Ta-Nb-Mo compound TaNbMo3 (R3m)
functional: DFT (PBEsol)
electronic DOS in a window of about ±0.2 eV centered on the Fermi energy: 0.536 states/eV per atom
Voigt–Reuss–Hill shear modulus: 100.8 GPa
Young's modulus E in the Hill approximation: 266.1 GPa
c11: 381.9 GPa
c12: 171.4 GPa
c13: 193.6 GPa

Ni-Fe compound NiFe (Cmmm)
functional: DFT (PBEsol)
electronic DOS in a window of about ±0.2 eV centered on the Fermi energy: 0.800 states/eV per atom
spin polarization near the Fermi level: -53.30 %
maximum atom-resolved spin moment: 2.619 μ_B
experimental value: NiFe (alloy, Fm-3m): ordered moment = 2.6 μB (for Fe, neutron diffuse scattering)

Ti3VAl2C2 (titanium vanadium aluminum carbide) (P3m1)
functional: DFT (PBEsol)
electronic DOS in a window of about ±0.2 eV centered on the Fermi energy: 0.425 states/eV per atom
Voigt–Reuss–Hill shear modulus: 120.0 GPa
Young's modulus E in the Hill approximation: 285.1 GPa
c11: 308.7 GPa
c12: 61.60 GPa
c13: 85.87 GPa

Zn2PS4 (I-42m)
functional: r2SCAN+D3(BJ)-ATM
electronic DOS in a window of about ±0.2 eV centered on the Fermi energy: 0.447 states/eV per atom

C15 NbCr2 (Fd-3m), (001)-plane biaxial strain: +1.5%, cell clamped out of plane
functional: r2SCAN+rVV10
electronic DOS in a window of about ±0.2 eV centered on the Fermi energy: 1.002 states/eV per atom
elastic strain energy: 9.783 meV per atom
mean in-plane normal stress in the tension-positive convention: 7.381 GPa

LaPd (Cmcm)
functional: HSE06 hybrid DFT
electronic DOS in a window of about ±0.2 eV centered on the Fermi energy: 0.596 states/eV per atom
mean Fermi velocity ⟨vF⟩: 5.703 10⁵ m/s

NbMoRuPt (Ama2)
functional: HSEsol+SOC
electronic DOS in a window of about ±0.2 eV centered on the Fermi energy: 0.694 states/eV per atom

1T-TiSe2 (P-3m1), +2.4% uniaxial strain along [11-20]
functional: DFT-LDA
electronic DOS in a window of about ±0.2 eV centered on the Fermi energy: 0.334 states/eV per atom
mean Fermi velocity ⟨vF⟩: 4.215 10⁵ m/s
elastic strain energy: 3.365 meV per atom
uniaxial stress (tension positive): 2.642 GPa

Fe-Pd compound Fe4Pd5 (I4/mmm)
functional: PBEsol+SOC
electronic DOS in a window of about ±0.2 eV centered on the Fermi energy: 1.023 states/eV per atom
maximum atom-resolved spin moment: 2.877 μ_B
largest single-atom μ_orb (magnitude): 0.060 μ_B

CaCo2Si2 (I4/mmm)
functional: r2SCAN meta-GGA
electronic DOS in a window of about ±0.2 eV centered on the Fermi energy: 0.353 states/eV per atom

Mo2ReSSe5 (Cm), -1.6% (001) biaxial strain
functional: mBEEF
electronic DOS in a window of about ±0.2 eV centered on the Fermi energy: 0.452 states/eV per atom

Mg-Sc-Sn compound Mg2ScSn (P4/mmm), at 6 GPa
functional: HSE06 hybrid DFT
electronic DOS in a window of about ±0.2 eV centered on the Fermi energy: 0.278 states/eV per atom
mean Fermi velocity ⟨vF⟩: 8.202 10⁵ m/s